YFe4Sn4Ge2 in I-42m was studied in PBE, where its net magnetic moment μ equals 0.0 μB per atom.

Within r2SCAN, hexagonal GaAs in P6₃/mmc is found to have a mean atomic volume of 19 Å³ per atom. In the lab, GaAs (F-43m) shows a volume of 22.59 Å³/atom (diffraction).